Computed values

compound & space group & observed & functional & rigidity modulus [GPa] & modulus of elasticity in tension [GPa] \\
\hline
Y5Ge4Se14 & P1, #1 & - & r2SCAN+rVV10 & 22 & 58 \\
Na6Ca4(O2)(SO4)6 & P1, #1 & - & r²SCAN & 23 & 58 \\
BeReON2H & Pm, #6 & - & r2SCAN+rVV10 & 96 & 246 \\
half-Heusler TaCoSn & - & - & GGA-PBEsol & 93 & 239 \\
MgBe4Se2S3 & Imm2, #44 & - & r2SCAN+rVV10 & 48 & 121 \\
Hf4MoC5 & I4/m, #87 & - & r²SCAN & 198 & 475 \\
Bi4Nb10TcTeO36 & P-1, #2 & - & r²SCAN & 73 & 177 \\
ordered Hf0.25Ti0.75C & Pm-3m, #221 & - & r2SCAN+rVV10 & 192 & 462 \\
MnFe2S4 & I-4, #82 & - & r²SCAN & 18 & 46 \\
Sc3Ni & Pnma, #62 & - & r²SCAN & 26 & 69 \\
Ni2InRhO6 & R3, #146 & - & r²SCAN & 68 & 184 \\
HgCd2Se2S & Cmc2_1, #36 & - & r2SCAN+rVV10 & 14 & 38 \\
BaO & P6_3/mmc, #194 & BaO (Fm-3m): shear modulus 36 GPa (298 K) & GGA-PBEsol & 30 & 81 \\
Zr4Ru3Ag2 & I4/mmm, #139 & - & r²SCAN & 49 & 133 \\
Sr6Ti5O14(O2)2 & P21/c & - & r2SCAN+U & 75 & 190 \\
CsLuO2 & I-42d, #122 & - & r²SCAN & 16 & 44 \\
RaRhAl4 & Pmma, #51 & - & GGA-PBEsol & 36 & 89 \\
Sm2IrAg & P2_1/m, #11 & - & GGA-PBEsol & 25 & 69 \\
HfMo2O8 & R-3, #148 & - & r²SCAN & 8 & 20 \\
Pb3Ir4O14 & R-3m, #166 & - & r²SCAN & 96 & 241 \\
TaPd8Cu6 & P-31m, #162 & - & r²SCAN & 58 & 158 \\
SbO2F & P2_1/c, #14 & - & r2SCAN+rVV10 & 44 & 108 \\
Tl2Si4O9 & P63/m & - & r2SCAN+rVV10 & 63 & 159 \\
KEuCo4P4 & Cmmm, #65 & - & r²SCAN & 40 & 102 \\
SnGe6 & R-3 & - & r2SCAN+rVV10 & 48 & 117 \\
ZnBeS2 & Pna2_1, #33 & - & r²SCAN & 49 & 125 \\
TiTa4Si2Sb & I4/mcm, #140 & - & r²SCAN & 115 & 289 \\
B-Nb2O5 & - & Nb2O5 (P2/m): shear modulus 58.5 GPa (polycrystal, 295 K, sonic resonance); Nb2O5 (phase not stated): Young's modulus 180 GPa (298 K) & r²SCAN & 64 & 162 \\
SrLaPd2 & Pmmn & - & r²SCAN & 19 & 51 \\
InBS3 & R-3, #148 & - & r2SCAN+rVV10 & 24 & 59 \\
BaSr2La9Cu6N12 & Amm2, #38 & - & r²SCAN & 53 & 135 \\
brannerite-type MgV2O6 & C2/m & - & r2SCAN+U & 40 & 97 \\